{"compound": "rock-salt PbSe", "space_group": "Fm-3m", "system": "+1% biaxial strain in the (001) plane", "method": "revTPSS", "volume [Å³ per atom]": 29.5, "expt.": "unstrained PbSe (Fm-3m): volume = 28.71 Å³/atom (diffraction)"}
{"compound": "GdCu5", "space_group": "P6/mmm", "system": "-1% biaxial strain in the (0001) plane", "method": "DFT-PBEsol", "volume [Å³ per atom]": 14.3, "expt.": "unstrained GdCu5 (P6/mmm): volume = 14.93 Å³/atom (diffraction)"}
{"compound": "zirconium vanadium silicide ZrVSi2", "space_group": "Pmmm", "method": "DFT-PBE", "volume [Å³ per atom]": 15.6}
{"compound": "Ag-Zn compound Ag3Zn", "space_group": "Pm-3m", "method": "DFT-PBEsol", "volume [Å³ per atom]": 16.0}
{"compound": "δ-MoN", "space_group": "P63mc", "system": "+0.75% biaxial strain in the (0001) plane", "method": "PET-OMat-S (machine-learned potential)", "volume [Å³ per atom]": 10.2, "expt.": "unstrained MoN (P63mc): volume = 10.01 Å³/atom (diffraction)"}
{"compound": "Ba3TaTi2O9", "space_group": "P4/mmm", "system": "+1% biaxial strain in the (001) plane", "method": "MACE-MPA-0 (machine-learned potential)", "volume [Å³ per atom]": 13.8}
{"compound": "sodium chloride NaCl", "method": "DFT-PBEsol", "volume [Å³ per atom]": 21.9, "expt.": "volume = 22.19 Å³/atom (diffraction)"}
{"compound": "perovskite NO2SrTa", "system": "+4.5% biaxial strain in the (100) plane", "method": "DFT-PBEsol", "volume [Å³ per atom]": 13.6}
{"compound": "Ta4WHfC6", "space_group": "P3m1", "method": "DFT-PBE", "volume [Å³ per atom]": 11.3}
{"compound": "SSeZn2", "space_group": "P3m1", "method": "DFT-PBEsol", "volume [Å³ per atom]": 20.8}
{"compound": "scandium titanium sulfide Sc2Ti2S7", "space_group": "C2/m", "method": "vdW-DF2", "volume [Å³ per atom]": 25.3}
{"compound": "GeHfO4", "space_group": "Cmmm", "system": "-2.4% uniaxial strain along [001]", "method": "SevenNet-l3i5 (machine-learned potential)", "volume [Å³ per atom]": 11.1, "expt.": "unstrained GeHfO4 (I41/a): volume = 10.34 Å³/atom (diffraction)"}